DFT results

r²SCAN predicts that Ga₇P₂As₅ (R3m, no. 160) has a reciprocal of the direction-averaged inverse hole effective mass of 0.158 m_e. revPBE predicts that Ba₂MnCoO₆ (P4/mmm, no. 123) has a magnetization M of 0.59 μB per atom. GGA-PBEsol gives GeSi2N4 (P21/m) (+0.5% biaxial strain in the (010) plane) a calculated lowest direct bandgap of 3.658 eV. MACE-MPA-0 (machine-learned potential) predicts that La₃CoAl₂O₉ (P4/mmm, no. 123) has a min. optical phonon freq. at Γ (imag. as negative) of 55.62 cm^-1. GGA-PBEsol gives TaNbSe₅ (P2/m, no. 10) a Se-site bond distance averaged over the first neighbor shell of 2.445 Å. Experiment gives unstrained Ba2SmCu3O7 (Pmmm) a volume of 13.57 Å³/atom (diffraction). GGA-PBEsol gives Ba₂SmCu₃O₇ (Pmmm, no. 47) (+2.4% equibiaxial strain in (001)) a volume of 13.4 Å3/atom. LDA predicts that WSTe (Pm, no. 6) (-2% uniaxial strain parallel to [010]) has a density of states N(E) averaged over approximately EF ± 0.4 eV of 0.288 states/eV per atom. r²SCAN gives TiPtP2Cl2 (P2/m) (on the lattice of ZrPtP2Cl2) an average nearest-neighbor distance ⟨dNN⟩ of 2.326 Å and an average distance from the Ti site to its 6 nearest neighbors of 2.593 Å. GGA-PBEsol predicts that La₈Te (P6̄2m, no. 189) ([112̄0]–[11̄00] shear strain: +4.5%) has a calculated E_gap of 0.00 eV. PET-MAD-S 1.6 (machine-learned potential) predicts that Li3Zn2Bi2 (C2/m) has a min. optical phonon freq. at Γ (imag. as negative) of 25.85 cm^-1. GGA-PBEsol predicts that Pb₄MgSnTe₆ (P3̄m1, no. 164) (remark: doubtful) has an electron band mass of 0.19 m_e. HSE06@PBE gives In3AlO6 (R3) (-3.6% biaxial strain in the (0001) plane) a calculated lowest direct bandgap of 3.653 eV. r²SCAN gives Pb₂BiTaO₆ (Amm2, no. 38) an a-axis length of 8.053 Å, a lattice parameter b of 6.396 Å, a c-axis lattice parameter of 6.548 Å, a ρ_calc of 8.866 g cm⁻³ and an average nearest-neighbor distance ⟨dNN⟩ of 2.067 Å. As measured, Ni (Fm-3m) has a volume of 10.94 Å³/atom (diffraction). GGA-PBE gives Ni (Fm-3m) a volume of 10.9 Å3/atom. GGA-PBEsol gives TiVSi2 (Cmmm) (remark: doubtful) a mean Fermi velocity ⟨vF⟩ of 3.316 10⁵ m/s. GGA-PBEsol predicts that Rb2Co3S4 (Fmmm) has a magnetization M of 0.33 μB per atom. r2SCAN+D4 gives beta-InSe (+1.6% equibiaxial strain in (0001)) a volume of 30.6 Å3/atom. As measured, unstrained CeO2 (cubic fluorite, Fm-3m) has a highest zone-centre phonon of 464 cm⁻¹ (ceramic, 300 K, Raman scattering). GGA-PBE gives ceria (CeO₂) (Fm3̄m, no. 225) ([110]–[001] shear strain: +3%) (remark: without LO-TO splitting) a highest phonon wavenumber at q = 0 (without LO–TO splitting) of 418 cm^-1. GGA-PBE predicts that Fe2Pt3Ni3 (P4mm) (-2% uniaxial strain along [001]) has a magnetization M of 1.13 μB per atom. LAK predicts that TaNb₂C₃ (Immm, no. 71) (-1.5% uniaxial strain parallel to [001]) has a density of states N(E) averaged over approximately EF ± 0.2 eV of 0.314 states/eV per atom. r²SCAN gives GeSn₂N₄ (P2₁/m, no. 11) a calculated E_gap of 1.21 eV. MACE-MPA-0 (machine-learned potential) predicts that ZnSnO3 (Pnma) has a volume of 11.5 Å3/atom. GGA-PBEsol gives Mn₂Pt₃Ni₃ (P4mm, no. 99) a density of states N(E) averaged over approximately EF ± 0.2 eV of 1.002 states/eV per atom, a spin polarization P close to the Fermi level of 17.56 % and a largest single-site spin moment (m_max) of 3.417 Bohr magnetons. rev-vdW-DF2 predicts that ordered W₀.₅Mo₀.₅Se₀.₅S₀.₅Te (P3m1, no. 156) (+0.8% uniaxial strain parallel to [112̄0]) has a reciprocal of the direction-averaged inverse hole effective mass of 1.056 m_e, an E_strain of 0.624 meV per atom and a uniaxial stress (tension positive) of 1.196 GPa.